r²SCAN+SOC gives HfPtGa (P6₃/mmc) a mean atomic volume of 16.8 Å3/atom.
DFT (PBEsol) gives ordered Ba₀.₅Ca₀.₅Y₂ (P4/mmm) a mean atomic volume of 35.2 Å3/atom.
DFT (PBEsol) gives V2S3 (R-3c) (at 2 GPa) a mean atomic volume of 14.7 Å3/atom.
hybrid DFT (HSE06) gives CuAuCdGeS₃Te (P1) (P = 2 GPa) a mean atomic volume of 22.5 Å3/atom.
As measured, AuCu (P4/mmm) has a volume of 14.39 Å³/atom (diffraction). DFT (PBEsol) predicts that AuCu (P6̄m2) has a mean atomic volume of 14.5 Å3/atom.
PET-OMat-S (machine-learned potential) gives VTa2 (I4/mmm) a mean atomic volume of 16.7 Å3/atom.
DFT (r2SCAN) gives Y₃AuZn₂ (P4/mmm) a mean atomic volume of 22.7 Å3/atom.
DFT (r2SCAN) predicts that In₅N₂As₃ (I4̄m2) has a mean atomic volume of 22.4 Å3/atom.
DFT (PBEsol) predicts that InAl₂P₂Sb (I4̄m2) has a mean atomic volume of 24.8 Å3/atom.
rMS-RPBEl gives PdAuCuZn (Pmmm) a mean atomic volume of 14.2 Å3/atom.
DFT (r2SCAN) predicts that LiTaOsSi (F4̄3m) has a mean atomic volume of 13.8 Å3/atom.
HISS gives CaLaPd₆Au₄ (Immm) a mean atomic volume of 19.4 Å3/atom.
DFT (LDA) gives LaZrSbO₆ (P312) a mean atomic volume of 14.1 Å3/atom.
rVV10 gives SNF (P4̄2₁c) (P = 2 GPa) a mean atomic volume of 13.4 Å3/atom.
vdW-DF3-opt1 predicts that Al₃PAs₂ (I4̄m2) (P = 2 GPa) has a mean atomic volume of 21.6 Å3/atom.
r²SCAN+rVV10 predicts that Sn₂PtS₃Se₃ (P3m1) has a mean atomic volume of 23.1 Å3/atom.